Crystal  Symmetry  Case  measured  Method  Remark  Result
GeBiSb₃Te₇  No. 156  -  -  MACE-MPA-0 (machine-learned potential)  doubtful: it includes the strain energy of another functional's geometry  formation energy per atom -0.18 eV atom⁻¹
Si₄Ge₃C  No. 215  -1.5% uniaxial strain along [111]  -  PET-OMAD-S (machine-learned potential)  -  volume 17.8 Å³/atom
CH  No. 164  -  -  LDA  -  calculated band-gap energy 3.45 eV
Pd₃Zn  No. 166  -  -  PBEsol  -  volume 14.1 Å³/atom
calcite CaCO3  R-3c  -  density = 2.72 g/cm³ (calcite, from specific gravity), a = 4.992, c = 17.062 Å (calcite, single crystal, single-crystal synchrotron XRD)  PBE  -  theoretical density 2.615 g cm⁻³; average nearest-neighbor distance ⟨dNN⟩ 1.517 Å; cell length a 5.054 Å; unit-cell parameter c 17.24 Å; average Ca-site bond length (6 nearest neighbors) 2.387 Å
CdIn₄As₄S  No. 160  +0.5% biaxial strain in the (10-10) plane  -  PBEsol  -  volume 27.8 Å³/atom
TiCrNi₂B₂  No. 189  -  -  PBE  -  volume 9.9 Å³/atom
SiGe  No. 8  -  -  PET-OMat-S (machine-learned potential)  -  formation energy per atom 0.02 eV atom⁻¹
Al₂AsSb  No. 160  -  -  PBE  -  theoretical density 3.891 g cm⁻³; average nearest-neighbor distance ⟨dNN⟩ 2.540 Å; cell length a 4.226 Å; unit-cell parameter c 20.75 Å; average Al-site bond length (4 nearest neighbors) 2.592 Å
EuGe2-type barium silicide  -  -  a = 4.047, c = 5.33 Å (experimental value quoted from Evers), density = 4.26 g/cm³ (high-pressure form, EuGe2 type)  PBE  -  cell length a 4.069 Å; unit-cell parameter c 5.343 Å; theoretical density 4.194 g cm⁻³; average nearest-neighbor distance ⟨dNN⟩ 2.734 Å; shortest Si–X distance (X in the first shell) 2.447 Å; maximum first-shell bond length around silicon 2.447 Å
Nb₂RuFe  No. 123  -  -  PBEsol  -  net spin moment 0.36 μB/atom
dizirconium silicide  No. 140  +1.5% biaxial strain in the (001) plane  unstrained Zr2Si (I4/mcm): volume = 19.29 Å³/atom (diffraction)  PET-MAD-S 1.6 (machine-learned potential)  -  volume 20.0 Å³/atom